DFT results

* hexagonal Sc-Ti-Ni-Al compound ScTiNi4Al2 [P-6m2, #187]: TM theoretical energy band gap 0.00 eV
* WTiS2Se2 [P3m1]: rev-vdW-DF2 atomic volume 19.8 Å3/atom
* rock-salt InP [Fm-3m, #225]: r2SCAN (remark: without LO-TO splitting) highest phonon wavenumber at q = 0 (without LO–TO splitting) 159 cm^-1; vs measured: InP (zinc blende, F-43m): highest zone-centre phonon 302 cm⁻¹ (confocal micro-Raman)
* CaO2 [I4/mmm], at 8 GPa: PBEsol atomic volume 10.9 Å3/atom
* triclinic C4H4TlI3N2 [P-1, #2]: optPBE-vdW (remark: doubtful: it includes the strain energy of another functional's geometry) heat of formation -0.16 eV/atom
* rhombohedral Pt3Tl2SeS [R3m, #160]: PBEsol density of states within about 0.2 eV of the Fermi energy 0.641 states/eV per atom, C11 85.89 GPa, C12 87.79 GPa, C13 51.44 GPa, C33 85.07 GPa, C44 14.59 GPa
* triclinic C2Cl16Si6 [P-1, #2], pressurized to 4.5 GPa: rVV10 (remark: without LO-TO splitting) highest phonon wavenumber at q = 0 (without LO–TO splitting) 871 cm^-1
* C6H4BBrO2 [C2/c], -2.25% biaxial strain in the (001) plane, other dimensions held: r2SCAN theoretical Eg (direct) 4.051 eV